First-principles data

Within r2SCAN, Rh2ZnSn4 [R-3m] is found to have an electronic DOS in a window of about ±0.4 eV centered on the Fermi energy of 0.408 states/eV per atom.

RhCo2Al4 [#166] was studied in r2SCAN, where its ΔH_f equals -0.58 eV per atom.

Within HSE12s, Fr3IrF6 (110) [#225] (6.8 Å film) (remark: doubtful: the cells may differ in a second way, such as a distortion that only some of them made, so their differences needn't come from the stated change) is found to have a theoretical E_gap of 3.26 eV.

A two-dimensional structure of Bi2Sb4SeTe8 [#12] (1 layer) was studied in PBEsol+D3(BJ), where its ionization potential equals 5.04 eV.

A film with its surfaces parallel to the (11-20) planes of RbTeF6 (about 8 Å thick (on the ordered crystal's own axes), with Br for the outermost F) was studied in PBEsol, where its workfunction equals 6.87 eV.

A F_i[0] center in BaIrRhO6 [#149] (27-atom cell) was studied in PBEsol, where its electronic DOS in a window of about ±0.4 eV centered on the Fermi energy equals 0.593 states/eV per atom.

Within PBEsol, CuWO4 [#14] (remark: not the ground state) is found to have a volume per atom of 10.9 Å3/atom. Experimentally, CuWO4 (P-1) has a volume of 11.02 Å³/atom (diffraction).

A Pb_Al center in LaAg3Al2 [#191] (1 in 12) was studied in HSE06, where its ΔE_sub equals 0.85 eV.

A Ge_P center in In2Al2PAs3 [#25] (1 in 4) was studied in HSE06, where its theoretical largest spacing between adjacent energy levels near the Fermi level equals 1.463 eV and its theoretical gap between the highest occupied and lowest unoccupied levels equals 0.000 eV.

Within PBEsol, Ti3Cu2 (110) [#139] (4.3 Å film) is found to have an E_surf of 1.87 J/m2.

CaAg2GaS4 (100) [#121] (16.9 Å film) was studied in LDA (remark: doubtful: it includes the strain energy of another functional's geometry), where its E_surf equals 0.56 J/m2.

Within r2SCAN, a neutral Na vacancy in RbNaMg2P2 [P4mm] (24-atom cell, from the pure elements) is found to have a defect formation energy of 1.76 eV.